With DFT (PBE), we obtain for alpha-chromium metal a volume of 11.6 Å³ per atom. In experiments on it, the volume is 11.99 Å³/atom (diffraction).
Calculations on cubic indium(III) nitride with GFN1-xTB (tight binding) yield a volume of 17.4 Å³ per atom. In the lab, InN (P63mc) shows a volume of 15.39 Å³/atom (diffraction).
With PET-OMat-S (machine-learned potential), we obtain for rhombohedral tungsten titanium carbide WTi4C5 (space group R-3m) (+1.2% uniaxial strain parallel to [0001]) a volume of 10.3 Å³ per atom.
With DFT (PBE), we obtain for trigonal strontium aluminum zirconium oxide SrAl2ZrO6 (space group P-3m1) a volume of 12.4 Å³ per atom.
With DFT (PBE), we obtain for rhombohedral NbMoCN (space group R3m) a volume of 10.9 Å³ per atom.
Calculations on ZnGeN2 (space group R3m) with DFT (PBE) yield a volume of 12.0 Å³ per atom. In the lab, ZnGeN2 (Pna21) shows a volume of 11.40 Å³/atom (diffraction).
Calculations on orthorhombic intermetallic Ag3Cu3Sn2 (space group Pmm2) (under biaxial strain of +1.5% in the (100) plane) with DFT (PBE) yield a volume of 17.3 Å³ per atom.
With DFT (PBEsol), we obtain for orthorhombic intermetallic MnCoPt2 (space group Pmmm) a volume of 13.3 Å³ per atom.
With r2SCAN meta-GGA, we obtain for AlB2-type niobium diboride (-2% uniaxial strain parallel to [0001]) a volume of 9.1 Å³ per atom.
Calculations on monoclinic caustic soda (-1.5% uniaxial strain parallel to [010]) with PET-OMAD-S (machine-learned potential) yield a volume of 10.3 Å³ per atom. As measured, unstrained NaOH (P21/m) has a volume of 10.98 Å³/atom (diffraction).
With DFT-LDA, we obtain for rhombohedral scandium (Sc) (space group R-3m) a volume of 22.5 Å³ per atom. In experiments on Sc (P63/mmc), the volume is 24.81 Å³/atom (diffraction).
Calculations on B19 TiPd with PET-MAD-S 1.6 (machine-learned potential) yield a volume of 15.4 Å³ per atom. In experiments on TiPd (Pm-3m), the volume is 16.08 Å³/atom (diffraction).
Calculations on monoclinic In2Al2P3As (space group Pm) with r2SCAN+rVV10 yield a volume of 23.4 Å³ per atom.
Calculations on cubic indium(III) phosphide (space group F-43m) with GFN1-xTB (tight binding) yield a volume of 26.7 Å³ per atom. Experimentally, it has a volume of 25.03 Å³/atom (diffraction).
Calculations on face-centered cubic metallic rhodium with DFT-LDA yield a volume of 13.3 Å³ per atom. In experiments on Rh (Fm-3m), the volume is 13.75 Å³/atom (diffraction).
With PBE+U, we obtain for tetragonal cesium nickel fluoride Cs3NiF5 (space group P4/mbm) a volume of 23.7 Å³ per atom.